First-principles data

Task: estimate the SevenNet-0 (machine-learned potential) result for InGa2AlO6 (Cm).
Answer: atomic volume 11.5 Å³ per atom

Task: estimate the PBEsol result for cubic sodium sulfide.
Answer: atomic volume 22.9 Å³ per atom
Experimentally, it has a volume of 23.39 Å³/atom (diffraction).

Task: estimate the LDA result for rock-salt silver chloride (#225) (+1% biaxial strain parallel to (001), zero out-of-plane strain).
Answer: average nearest-neighbor distance ⟨dNN⟩ 2.677 Å, minimum first-shell coordination distance d_min of Cl 2.677 Å and longest center-to-vertex distance in the Cl coordination polyhedron 2.704 Å

Q: What does PBEsol give for CoRu7 (#123) (uniaxially strained by -0.8% along [001])?
A: The a-axis length is 5.290 Å, the c lattice constant is 3.700 Å, the mass per unit volume is 12.29 g/cm^3, the average nearest-neighbor distance ⟨dNN⟩ is 2.612 Å, the minimum first-shell coordination distance d_min of Ru is 2.596 Å and the longest center-to-vertex distance in the Ru coordination polyhedron is 2.694 Å.

Task: estimate the MACE-MPA-0 (machine-learned potential) result for Cr2CGe MAX phase.
Answer: atomic volume 11.0 Å³ per atom

Q: What does AM05 give for AlGaNP (#160) (under 10 GPa)?
A: The calculated E_gap is 0.00 eV.

Task: estimate the LDA result for TaC (P-62m).
Answer: B0 290 GPa
In the lab, TaC (Fm-3m) shows a bulk modulus of 330 GPa (298 K, isothermal).

Task: estimate the PBEsol result for Ir3WO8 (#10).
Answer: atomic volume 10.8 Å³ per atom

Task: estimate the PET-OMAD-S (machine-learned potential) result for gallium nitride (GaN) (#194) (under 10 GPa) (remark: without LO-TO splitting).
Answer: highest-frequency Γ mode without LO–TO splitting 673 1/cm
Measurements on GaN (F-43m) at ambient pressure find a highest zone-centre phonon of 552 cm⁻¹.

Q: What does PBEsol give for NbTaCN (#123)?
A: The atomic volume is 10.7 Å³ per atom.

Q: What does PBE+D3(BJ) give for W4S5Se3 (Pm) (Pm order with 45% unlike pairs)?
A: The ΔEf is -0.80 eV/atom.

Q: What does PBE give for ordered TlInI0.5Cl0.5Br (#99) (uniaxially strained by -1.2% along [110])?
A: The a-axis length is 5.744 Å, the c lattice constant is 8.515 Å, the mass per unit volume is 5.677 g/cm^3, the average nearest-neighbor distance ⟨dNN⟩ is 3.264 Å, the minimum first-shell coordination distance d_min of Br is 3.226 Å and the longest center-to-vertex distance in the Br coordination polyhedron is 4.361 Å.